compound	symmetry	case	experiment	theory	theoretical Eg [eV]
FeMn2V3	P4/mmm	-	-	optB88-vdW+SOC	0.00
Al2Ru	Fddd	biaxial ε∥ = +1%, (100) plane	unstrained Al2Ru (Fddd): band gap 0.3 eV (polycrystal, 95% dense, Arrhenius fit of resistivity above 500 K)	PBEsol	0.00
BeSiAs2	Pna21	-	-	HISS	1.83
ordered Mg0.4Cd0.6O	I4/mmm	-	-	HSE06	1.54
Hg6S3Se2Te	P31m	-	-	M06-2X	2.35
Ga5RhSc	P4/mmm	-	-	PBEsol+DMFT	0.00
KRbMg2Ag2Te4	C222	-	-	TASK	3.14
AsOF	Pna21	+3% uniaxial strain along [001]	-	r²SCAN50	8.32
GaNaRb2I4	P2/m	-	-	HSE06	3.83
rubidium hexafluororuthenate(V)	R-3m	-	-	PBEsol	1.17
Pd2Mg	Fd-3m	-	-	HISS	0.00
SrTe2O6	R3	-	-	rVV10	2.79
AlBaNaH6	F-43m	-	-	LDA (VWN)	2.35
TaZrSi	I4/mmm	under +3% shear between [001] and [100]	-	HSE12	0.00
Cs2Ga2As2O	C2/m	+6.75% shear strain between [100] and [010]	-	SCAN	1.13
Pt4CuIr	I422	cell parameters taken from IrCuAl4	-	PBEsol	0.00